Computed values

At the HSE06 level, antiperovskite Mn4N (space group Pm-3m) shows a mean atomic volume of 13.6 Å3/atom. As measured, it has a volume of 11.57 Å³/atom (diffraction). At the PBEsol level, AgCsKSb (space group P2₁/m) shows a bulk modulus of 18 GPa. At the PBEsol level, CdPbSe₄Sn₂ (space group P2/m) (+1.6% biaxial strain in the (001) plane, other dimensions held) shows an E_strained − E_unstrained of 5.049 meV/atom and a mean in-plane stress σ∥ (positive = tensile) of 1.889 GPa. At the PBEsol level, AgF₄Na (space group I4/mcm) shows an average electronic part of the relative permittivity of 2.756 and a direction-averaged n(0) of 1.660. According to optPBE-vdW, AgCsMgSe₂ (space group Cmme) has a lowest q = 0 optical phonon frequency ν_opt (minus sign if imaginary) of 28.15 cm^-1. At the PBEsol level, AlZn (space group Cm) (on the lattice of AlCu) shows an intrinsic resistivity at 300 K of 4.5 μΩ cm. At the HSE06 level, Mn₃NbRu₃Ta₂Ti₃ (space group Cmm2) shows an electronic DOS in a window of about ±0.4 eV centered on the Fermi energy of 0.184 states/eV per atom and a ΔE_mix vs. P4mm TiNbMnRu and P4mm TiTaMnRu of 0.28 meV/atom. According to HSE06, AlLa₂LuS₆ (space group R3) has a calculated minimum direct band gap of 3.333 eV. According to Stillinger-Weber (force field), ordered Cd₀.₁₂₅Hg₀.₁₂₅Zn₀.₇₅Se (space group P3m1) has an elastic constant C44 of 22.72 GPa, a ν_VRH of 0.308, a polycrystalline P-wave velocity of 4.129 km/s, a transverse sound velocity vt of the polycrystalline aggregate of 2.176 km/s and a θD from the mean sound velocity of 251.3 K. At the LDA level, ordered In₀.₂₅Al₀.₇₅Sb (space group Pmm2) (+0.8% uniaxial strain along [100]) shows an E_strained − E_unstrained of 0.433 meV/atom and a stress along the uniaxial loading direction (positive for tension) of 0.588 GPa. At the PBEsol level, CdLiRbTe₂ (space group I-4m2) shows a lowest q = 0 optical phonon frequency ν_opt (minus sign if imaginary) of 51.29 cm^-1, an average electronic part of the relative permittivity of 6.183, a mean κ_lat (T = 300 K) of 0.780 W/(m·K), a phonon thermal conductivity κph in the plane normal to c at 300 K of 0.928 W/(m·K), a lattice contribution to the c-axis thermal conductivity at 300 K of 0.483 W/(m·K) and a κl,avg (300 K, no isotope scattering) of 0.791 W/(m·K). According to PET-OMat-S+D3(BJ) (machine-learned potential), Al₃As₂P (space group P3m1) has an elastic constant C44 of 36.22 GPa, a ν_VRH of 0.275, an empirical Vickers hardness estimate of 6.220 GPa, a polycrystalline P-wave velocity of 6.329 km/s, a transverse sound velocity vt of the polycrystalline aggregate of 3.528 km/s and a θD from the mean sound velocity of 418.1 K. According to MACE-MPA-0 (machine-learned potential), CaCu2Sn2 (space group C2/m) (-0.5% uniaxial strain along [001]) has a lowest q = 0 optical phonon frequency ν_opt (minus sign if imaginary) of 80.78 cm^-1. At the r2SCAN level, ordered Hg₀.₆Zn₀.₄Se (space group Imm2) shows a mean atomic volume of 26.6 Å3/atom. At the rVV10 level, C₃GeNb₃Sn (space group Pmm2) (+1.5% biaxial strain in the (001) plane) (remark: without LO-TO splitting) shows a highest phonon wavenumber at q = 0 (without LO–TO splitting) of 611 cm^-1. According to r2SCAN+rVV10, O₆PbRaW (space group P312) has an electron effective mass of 0.45 m_0. At the r2SCAN+rVV10 level, CuRu (space group Pmma) shows a mean atomic volume of 12.6 Å3/atom. According to r2SCAN, NaMgBN2 (space group I-4m2) has an electron effective mass of 0.45 m_0. At the r2SCAN level, Cs₂I₂KNaO (space group Immm) (+2.4% biaxial strain in the (001) plane) shows an average electronic part of the relative permittivity of 2.918 and a direction-averaged n(0) of 1.708. At the HSE06 level, AuO₂Sc (space group P6₃/mmc) (+1% biaxial strain in the (0001) plane) shows a calculated VBM–CBM gap of 3.04 eV. According to optB88-vdW, S₂SnZn (space group C2) has a harmonic mean of the directional hole effective masses of 0.564 m_0. At the PBEsol level, CoFe₇ (space group Im-3m) shows a formation enthalpy of 0.00 eV per atom. At the PBEsol+DMFT level, Al₂VZr (space group P4/mmm) shows a largest screened d-shell local moment in the paramagnetic phase of 0.341 μ_B, a largest instantaneous d-shell moment m_inst of 1.932 μ_B and a quasiparticle mass enhancement 1/Z of 1.210. At the PBEsol level, N₂OScTa (space group Pmc2₁) (on the lattice of YTaN2O) shows a total (electronic + ionic) dielectric constant of 37.7.